Simulation summary

## AlO4Ta (space group P-4m2)
DFT (PBE) results
calculated smallest direct gap: 3.129 eV

## Sn2GeSeTe2 (space group P-3m1), -0.5% biaxial strain in the (10-10) plane
hybrid DFT (HSE06) results
calculated smallest direct gap: 0.241 eV

## In2O5Si (space group Pnma)
rSCAN results
calculated smallest direct gap: 2.733 eV

## GeMg2N4Sn (space group Pc), +2% biaxial strain parallel to (001)
HSE06@PBE results
calculated smallest direct gap: 2.862 eV

## Cs2Li2Se3Te (space group P3m1), P = 0.5 GPa
GW (G0W0@PBEsol) results
calculated smallest direct gap: 2.090 eV

## B1 ClLi
r2SCAN+rVV10 results
calculated smallest direct gap: 7.350 eV
expt.: band gap 9.4 eV (NaCl structure)

## HfSn3S7Se (space group Pm)
r2SCAN+rVV10 results
calculated smallest direct gap: 0.913 eV

## Si2COS (space group Cc), -2.4% uniaxial strain along [010]
DFT (PBEsol) results
calculated smallest direct gap: 2.843 eV

## CdSSe3Zn3 (space group R3m)
PBE0@PBE results
calculated smallest direct gap: 2.817 eV

## Se (space group P3121)
PBE+D3 results
calculated smallest direct gap: 0.645 eV
expt.: smallest direct gap 1.95 eV (at an unstated temperature)

## CdI2-type HfSe2
GW (G0W0@PBE) results
calculated smallest direct gap: 2.142 eV
expt.: smallest direct gap 2.02 eV (1T, reflectivity)

## InO3Sc (space group P63/mmc)
HSE03 results
calculated smallest direct gap: 3.691 eV

## cubic Br3CsPb, +1.5% biaxial strain parallel to (001)
HSE06@PBE results
calculated smallest direct gap: 1.967 eV

## MoSeTe3W, nanosheet
hybrid DFT (HSE06) results
calculated smallest direct gap: 1.552 eV

## KMgN2Y (space group P-4m2), P = 4 GPa
DFT (PBEsol) results
calculated smallest direct gap: 1.771 eV

## GeO7SiY2 (space group Cm), under uniaxial strain of +1.5% in the [001] direction
vdW-DF-cx results
calculated smallest direct gap: 4.355 eV